Calculated properties

With PBEsol, we obtain for Pd8B3C in P422 (remark: without LO-TO splitting) a top optical phonon of 428 cm⁻¹. Calculations on monoclinic Pb₂CaTeO₆ in No. 12 with PET-OMat-S (machine-learned potential) (remark: without LO-TO splitting) yield a top optical phonon of 678 cm⁻¹. Calculations on trigonal GeZr₂S₃Se₃ in No. 156 (+0.75% biaxial strain in the (10-10) plane) with r2SCAN+rVV10 (remark: without LO-TO splitting) yield a top optical phonon of 340 cm⁻¹. Calculations on tetragonal PdPtFeTa in No. 119 (+2% biaxial strain in the (001) plane, other dimensions held) with PET-OMat-S (machine-learned potential) (remark: without LO-TO splitting) yield a top optical phonon of 170 cm⁻¹. Calculations on rhombohedral AuNi₄ in No. 166 (at 2 GPa) with PBEsol (remark: without LO-TO splitting) yield a top optical phonon of 299 cm⁻¹. With PBEsol, we obtain for trigonal Ga₃In₃Lu₂N₈ in No. 156 (remark: without LO-TO splitting) a top optical phonon of 685 cm⁻¹. With HSE06, we obtain for HfZrCuIn in I4/mmm (at 15 GPa) (remark: without LO-TO splitting) a top optical phonon of 245 cm⁻¹. Calculations on tetragonal MnCu₄Se₄ in No. 121 (at 4 GPa) with r²SCAN (remark: without LO-TO splitting) yield a top optical phonon of 268 cm⁻¹. Calculations on tetragonal PbV₂ in No. 139 (on the lattice of Ta2Pb) with PET-OMat-S (machine-learned potential) (remark: without LO-TO splitting) yield a top optical phonon of 215 cm⁻¹. Calculations on cubic PbIr₂Sc in No. 225 with r²SCAN (remark: without LO-TO splitting) yield a top optical phonon of 223 cm⁻¹. With MACE-MPA-0 (machine-learned potential), we obtain for HfTi3Zr4N2 in Fmmm (remark: without LO-TO splitting) a top optical phonon of 541 cm⁻¹. Calculations on La3Bi6SbAs2 in C2/m (-1% biaxial strain in the (010) plane) with PET-OMat-S (machine-learned potential) (remark: doubtful: it relaxed to a cell whose proportions differ from the given one's by over 8%; without LO-TO splitting) yield a top optical phonon of 136 cm⁻¹. With PBEsol, we obtain for orthorhombic Al₂In₃P₂As₃ in No. 44 (+4.5% shear strain between [100] and [001]) (remark: without LO-TO splitting) a top optical phonon of 397 cm⁻¹. With HSE06, we obtain for Mn3Ir in Pm-3n (remark: not the ground state; without LO-TO splitting) a top optical phonon of 359 cm⁻¹. With PET-OMat-S (machine-learned potential), we obtain for tetragonal In₂CuPd in No. 123 (remark: without LO-TO splitting) a top optical phonon of 160 cm⁻¹. Calculations on beta-HgS in No. 216 (+3% biaxial strain in the (001) plane, other dimensions held) with optPBE-vdW (remark: without LO-TO splitting) yield a top optical phonon of 129 cm⁻¹. In the lab, HgS (F-43m) shows a highest zone-centre phonon of 177 cm⁻¹ (film, optical spectra).